| Formula | Symmetry | Functional | Bulk modulus B0 [GPa] | experiment |
|---|---|---|---|---|
| B2 CoAl | Pm-3m | LDA | 208 | bulk modulus 162 GPa |
| NaAuS2 | C2/m, No. 12 | MACE-MPA-0 (machine-learned potential) | 31 | - |
| NbNiSi | Imm2, No. 44 | SevenNet-0 (machine-learned potential) | 172 | - |
| H5NCl2 | Imm2, No. 44 | PBEsol+D3 | 24 | - |